Computed values

- Au5CoSn6 [P-3m1], neutral missing Au atom (site 3 of 3), 36-atom supercell, referenced to the pure elements: r²SCAN formation energy E_f 1.0 eV
- B2Si13Sn15 [P1], far pair: GGA-PBEsol (remark: doubtful: it includes the strain energy of another functional's geometry) pairwise interaction energy ΔE_int (positive = repulsive) 0.014 eV
- Au2P3 [C2/m]: LDA calculated occupied-unoccupied gap 0.000 eV
- Fe4AlGeO8 [F-43m]: GGA-PBEsol atomic volume 10 Å³ per atom
- HfSiC2 [P3m1], Al-for-Si substitution (site 1 of 2), substituted fraction x = 1/18: r²SCAN unit cell dimension a 3.314 angstrom, unit cell dimension c 11.05 angstrom, doped-site bond distance d_avg, averaged over the 4 nearest neighbours 2.093 angstrom, lattice volume change on a per-atom basis 0.382 %
- ScVC2 [R-3m], (11-20) surface, 6.1 Å film: PET-MAD-S 1.6 (machine-learned potential) surface energy γ 2.5 J m⁻²
- aluminum niobate (AlNbO4) [Pbcn], (010) surface plane, d_slab = 5.6 Å: r2SCAN+rVV10 surface energy γ 1.1 J m⁻²
- ScSbSeTe2 [R3m], neutral Sb-on-Te antisite (next to 3 Sb), under -1% of biaxial strain in the (0001) plane (on the ordered crystal's own axes), 35-atom cell: r²SCAN D(E) averaged from about 0.4 eV below to about 0.4 eV above E_F 0.101 states/eV per atom
- ordered In0.5Ga1.5S3 [R3], neutral interstitial In, 30-atom supercell: GGA-PBEsol (remark: doubtful) total spin moment per cell 0.001 μ_B, maximum atom-resolved spin moment 0.000 μ_B
- Ga2NAs (11-20) [P3m1], d_slab = 7.1 Å: r²SCAN valence band maximum below the vacuum level 5.2 eV
- SiGe3 [P-4m2]: GGA-PBE bulk modulus B_0 68 GPa
- NiPt2Pd3Si3 [Amm2]: GGA-PBE calculated energy gap 0.0 eV
- Na2PdC2 [P-3m1]: GGA-PBEsol formation energy from the elements 0.1 eV per atom
- ordered Hf0.5Zr0.25Ti0.25O2 [P-42m]: MACE-MPA-0 (machine-learned potential) atomic volume 11 Å³ per atom
- HfTa2C3 [P-3m1]: GGA-PBEsol elastic stiffness coefficient c33 569.8 GPa, elastic stiffness coefficient c44 265.0 GPa
- gallium(II) sulfide (GaS) [R-3m], freestanding sheet, N = 3 layers: HSE06@PBE calculated smallest valence-to-conduction band gap at the same k-point 2.835 eV [experiment: GaS (3-layer polytype, R-3m): band gap = 2.55 eV (film, room-temperature photoluminescence)]
- cubic perovskite calcium titanate: optB88-vdW polycrystalline longitudinal sound velocity 9.196 km/s, aggregate shear-wave velocity V_S 5.287 km/s, Debye characteristic temperature from elastic data 772.4 K [experiment: CaTiO3 (orthorhombic, Pnma): longitudinal speed of sound = 8.84 km/s (polycrystal), transverse speed of sound = 5.07 km/s (polycrystal); CaTiO3 (perovskite, Pnma): Debye temperature = 750 K (from elastic constants, from room-temperature mean sound velocity)]
- GeSc2S4 [I-4m2], (100) surface, 7.8 Å film: GGA-PBEsol electron affinity (EA) 4.1 eV
- Mo2STe3 [Pmc21]: rev-vdW-DF2 calculated energy gap 0.6 eV
- TiW2SSe5, sheet: GGA-PBE calculated energy gap 0.5 eV
- SnHfGeSiO8 [P2]: GGA-PBE mean electronic dielectric constant ε_∞ 4.556, isotropically averaged refractive index n(λ → ∞) 2.135
- NaCrSSe [R3m]: LDA+U maximum atom-resolved spin moment 3.228 μ_B
- ordered Al0.5Ga1.5O3 [Pm]: PW91 calculated energy gap 2.3 eV [experiment: Al0.5Ga1.5O3 (alloy, monoclinic beta, C2/m): band gap = 5.15 eV (film, XPS energy loss onset)]
- Ba2SbVO6 [Fm-3m]: GGA-PBEsol formation energy from the elements -2.4 eV per atom